## K2NaCl3 (P-3m1), P3m1 order with 17% unlike pairs
SevenNet-l3i5 (machine-learned potential) results
formation enthalpy: -1.94 eV atom⁻¹

## SiBr3 (C2/m), +1.12% shear strain between [100] and [010]
r²SCAN+D3(BJ) results
lowest zone-center optical phonon frequency (negative if imaginary): 21.38 cm⁻¹

## V3PdCu3Mg (P4mm, #99)
PET-MAD-S 1.6 (machine-learned potential) results
B0: 126 GPa

## NbTaSi2 (P4/mmm)
r2SCAN meta-GGA results
formation enthalpy: -0.14 eV atom⁻¹

## TiMoCo6 (P-6m2, #187), ε_biax = -1.2% in the (0001) plane
MACE-MPA-0 (machine-learned potential) results
total energy per atom referenced to zero strain: 4.346 meV/atom
mean biaxial stress (tension positive): -5.045 GPa

## cubic perovskite yttrium monoaluminate (Pm-3m, #221)
MACE-MPA-0+D3(BJ) (machine-learned potential) results
isotropic shear modulus μ (Hill approximation): 137.8 GPa
VRH Young's modulus: 337.0 GPa
c11: 376.7 GPa
c12: 115.4 GPa
c44: 142.8 GPa

## zinc gallium telluride (I-4, #82), at the lattice parameters of CdGa2Te4
HSE06@PBE results
calculated direct band gap: 1.435 eV
experiment: unstrained ZnGa2Te4 (defect chalcopyrite, I-4): band gap = 1.35 eV (298 K)

## TiV2N3 (I4/mmm, #139), at the lattice parameters of TiNb2N3
WC results
DOS within ~0.2 eV of EF: 0.828 states/eV per atom

## ZrSiC2 (P3m1)
DFT (PBE) results
remark: doubtful
harmonic average of the effective mass of holes over crystal directions: 2.718 m_e

## Cd2Bi2Te5 (P-3m1, #164)
DFT-LDA results
remark: without LO-TO splitting
top zone-centre optical mode: 162 cm⁻¹

## As2Sn2O7 (Fd-3m)
MACE-MPA-0 (machine-learned potential) results
lowest zone-center optical phonon frequency (negative if imaginary): -291.8 cm⁻¹

## Li3SeS2 (P4/mmm, #123), at 10 GPa
DFT (PBEsol) results
DOS within ~0.2 eV of EF: 0.249 states/eV per atom

## HfZrTaNb2N5 (Imm2)
r2SCAN meta-GGA results
calculated energy gap: 0.00 eV

## copper monochloride (Fm-3m, #225)
DFT (PBEsol) results
remark: doubtful
isotropic shear modulus μ (Hill approximation): 10.44 GPa
VRH Young's modulus: 30.01 GPa
c11: 96.58 GPa
c12: 72.20 GPa
c44: 9.41 GPa
ν_VRH: 0.438
experiment: CuCl (F-43m): shear modulus = 8.9 GPa, Young's modulus = 24.8 GPa; CuCl (zincblende, F-43m): Poisson's ratio = 0.396 (Hill average from single-crystal stiffnesses, ultrasonic pulse)

## AlInGa2O6 (R3), on the lattice of ScInGa2O6
DFT-LDA results
calculated energy gap: 2.11 eV

## FeCoPdRh (Pmmm, #47)
PET-OMat-S (machine-learned potential) results
formation enthalpy: 0.01 eV atom⁻¹

## Cd4Te3Se (P-43m), +3% biaxial strain in the (111) plane
PBE+D3(BJ) results
total energy per atom referenced to zero strain: 12.02 meV/atom
mean biaxial stress (tension positive): 1.898 GPa

## PbGeSi2O8 (P3m1, #156)
MACE-MPA-0 (machine-learned potential) results
remark: without LO-TO splitting
top zone-centre optical mode: 1096 cm⁻¹

## Ta3Ge4Si2 (C2, #5)
rev-vdW-DF2 results
atomic volume: 15.9 Å3/atom

## zinc manganese oxide (I4_1/amd, #141), +2.4% axial strain along [001] at fixed cross-section
DFT (PBE) results
remark: not the ground state
maximum local spin moment: 3.835 Bohr magnetons

## Ta3Nb3C2N (P3, #143)
MS2 results
remark: doubtful: it includes the strain energy of another functional's geometry
formation enthalpy: -0.70 eV atom⁻¹

## RuIr3GeSi3 (R3, #146), at the lattice parameters of RuCo3GeSi3
DFT-LDA results
DOS within ~0.2 eV of EF: 0.465 states/eV per atom

## cubic MoC (Fm-3m)
r2SCAN meta-GGA results
DOS within ~0.2 eV of EF: 0.617 states/eV per atom
Fermi-surface average of vF: 6.118 10⁵ m/s

## SiO2 (Ima2)
non-SCC DFTB (tight binding) results
atomic volume: 16.8 Å3/atom
experiment: SiO2 (P3221): volume = 13.03 Å³/atom (diffraction)

## TaWS2Se2, sheet, in-plane uniaxial ε = +1.6%, ⊥ shortest lattice translation
PBE+SOC results
remark: doubtful
work function: 5.51 eV

## titanium orthosilicate (F-43m, #216)
DFT-LDA results
isotropic shear modulus μ (Hill approximation): 25.41 GPa
VRH Young's modulus: 71.25 GPa
c11: 143.7 GPa
c12: 109.7 GPa
c44: 33.26 GPa

## ScCu3In2O6 (C2/m), +1.6% biaxial strain in the (001) plane
WC results
average electron effective mass: 0.61 m_e

## rubidium magnesium trifluoride (Pm-3m, #221)
LAK results
remark: doubtful
harmonic average of the effective mass of holes over crystal directions: 2.541 m_e

## SnSiO4 (Cmmm, #65), sheared by +4.5% between the [001] and [010] axes
HSE06@PBE results
calculated direct band gap: 4.159 eV

## Hg4Te3Se (P-43m), +1.6% uniaxial strain along [110], other dimensions held
Stillinger-Weber (force field) results
total energy per atom referenced to zero strain: 1.695 meV/atom
tension-positive uniaxial stress: 1.019 GPa

## PbAl2SnO6 (P4/mmm, #123), at the lattice parameters of PbRu2SnO6
r2SCAN meta-GGA results
calculated energy gap: 0.00 eV

## CuAu-ordered GaAlN2
DFT-LDA results
calculated energy gap: 3.03 eV